{"compound": "SiO2", "space_group": "Pna21", "system": "-3% uniaxial strain along [001]", "method": "GGA-PBE", "longest O–neighbour distance in the first coordination sphere [angstrom]": 1.626, "strain averaged over the two transverse directions [%]": 0.154}
{"compound": "Ga2AlPAs2", "space_group": "P3m1", "system": "-1% biaxial strain in the (0001) plane", "method": "GFN1-xTB (tight binding)", "strain energy [meV per atom]": 1.752, "average in-plane stress (tensile positive) [GPa]": -1.328}
{"compound": "KRbSn2I6", "space_group": "P4/mmm", "method": "PET-OMat-S (machine-learned potential)", "remark": "without LO-TO splitting", "highest-frequency Γ mode without LO–TO splitting [cm⁻¹]": 111}
{"compound": "VCrB7C", "space_group": "Pm", "method": "GGA-PBEsol", "density of electronic states g(E) within roughly 0.2 eV on either side of the Fermi level [states/eV per atom]": 0.116}
{"compound": "BiSb3SeTe5", "space_group": "R3m", "method": "PET-MAD-S 1.6+D3(BJ) (machine-learned potential)", "C44 [GPa]": 20.87}
{"compound": "Ni2GaSb", "space_group": "Pmn21", "system": "+3.6% biaxial strain in the (001) plane", "method": "GGA-PBEsol", "longest Sb–neighbour distance in the first coordination sphere [angstrom]": 2.667, "strain component in the direction normal to (001) [%]": -6.790}
{"compound": "CdPbSSe", "space_group": "R3m", "system": "-0.8% biaxial strain in the (0001) plane", "method": "HSE", "calculated band gap [eV]": 0.99}
{"compound": "WCrAlC", "space_group": "P63mc", "method": "MACE-MPA-0 (machine-learned potential)", "C44 [GPa]": 116.2, "Poisson's ratio (Voigt–Reuss–Hill average)": 0.284, "polycrystalline longitudinal sound velocity [km/s]": 6.188, "polycrystalline transverse sound velocity [km/s]": 3.400, "elastic Debye temperature θ_D [K]": 487.4}
{"compound": "Pb2SbNbO6", "space_group": "Amm2", "system": "+2.4% biaxial strain in the (001) plane", "method": "GGA-PBEsol", "strain energy [meV per atom]": 8.719, "average in-plane stress (tensile positive) [GPa]": 3.474}
{"compound": "vacancy-ordered double perovskite Cs2SnI6", "system": "-0.75% uniaxial strain along [111]", "method": "PET-OMat-S (machine-learned potential)", "strain energy [meV per atom]": 0.085, "uniaxial stress (tension positive) [GPa]": -0.078}
{"compound": "Se", "space_group": "P3121", "system": "+3.6% shear strain between [0001] and [11-20]", "method": "PBE+D3(BJ)", "⟨d_NN⟩ [angstrom]": 2.443, "distance from selenium to the closest atom in its first coordination shell [angstrom]": 2.441, "longest Se–neighbour distance in the first coordination sphere [angstrom]": 2.446}
{"compound": "hexagonal LiI", "method": "vdW-DF-cx", "remark": "without LO-TO splitting", "highest-frequency Γ mode without LO–TO splitting [cm⁻¹]": 303, "lab value": "LiI (Fm-3m): highest zone-centre phonon = 144 cm⁻¹ (film, far-infrared transmission)"}
{"compound": "Zn4TeSeS2", "space_group": "Cm", "method": "PW91", "calculated lowest direct bandgap [eV]": 0.912}
{"compound": "2H-ZnS", "method": "GW (G0W0 from PBE)", "calculated lowest direct bandgap [eV]": 3.469, "lab value": "band gap = 3.91 eV (2H, 2 K, gap at Gamma)"}
{"compound": "HfZrN2", "space_group": "P4/mmm", "method": "GGA-PBE", "density of electronic states g(E) within roughly 0.2 eV on either side of the Fermi level [states/eV per atom]": 0.317, "avg. Fermi velocity v_F [10⁵ m/s]": 9.749, "G_VRH [GPa]": 152.2, "Hill-averaged Young's modulus [GPa]": 382.0, "C11 [GPa]": 443.5, "C12 [GPa]": 230.0}
{"compound": "IrS2", "space_group": "P42/mnm", "method": "GGA-PBE", "calculated band gap [eV]": 0.00, "lab value": "IrS2 (Pnma): optical gap = 0.9 eV (300 K, direct)"}
{"compound": "tetragonal BaNi2As2", "space_group": "I4/mmm", "system": "-1.5% uniaxial strain along [001]", "method": "GGA-PBEsol", "strain averaged over the two transverse directions [%]": 0.570}
{"compound": "Ba2FeTaO6", "space_group": "P4/mmm", "system": "-3% biaxial strain in the (001) plane", "method": "LAK", "remark": "not the ground state", "density of electronic states g(E) within roughly 0.2 eV on either side of the Fermi level [states/eV per atom]": 0.142, "spin polarization near the Fermi level [%]": -70.43, "max. atomic spin moment m_s [μB]": 4.005}
{"compound": "L12 Pt3In", "space_group": "Pm-3m", "method": "CHGNet 0.3.0 (machine-learned potential)", "polycrystalline longitudinal sound velocity [km/s]": 3.468, "polycrystalline transverse sound velocity [km/s]": 1.058, "elastic Debye temperature θ_D [K]": 140.7, "lab value": "Debye temperature = 272 K (Cu3Au type, calorimetric, extrapolated to 0 K)"}
{"compound": "Cu2FeGeS4", "space_group": "Fmm2", "system": "+3% shear strain between [010] and [001]", "method": "GGA-PBE", "net magnetization [μB per atom]": 0.00}
{"compound": "InF3", "space_group": "Pm-3m", "system": "-3% biaxial strain in the (110) plane, other dimensions held", "method": "GW (G0W0 from PBE)", "calculated band gap [eV]": 7.77, "lab value": "unstrained InF3 (R-3c): band gap = 8.2 eV"}
{"compound": "wurtzite CuCl", "space_group": "P63mc", "system": "-1% uniaxial strain along [1-100]", "method": "GGA-PBE", "calculated band gap [eV]": 0.54, "lab value": "unstrained CuCl (γ, F-43m): band gap = 3.39 eV"}
{"compound": "La2Cu2In", "space_group": "P4/mbm", "method": "r²SCAN", "density of electronic states g(E) within roughly 0.2 eV on either side of the Fermi level [states/eV per atom]": 0.646}
{"compound": "Mg3Sb2As2P2", "space_group": "Cmm2", "system": "-0.5% uniaxial strain along [010]", "method": "MACE-MPA-0 (machine-learned potential)", "cell volume per atom [Å^3/atom]": 27.0}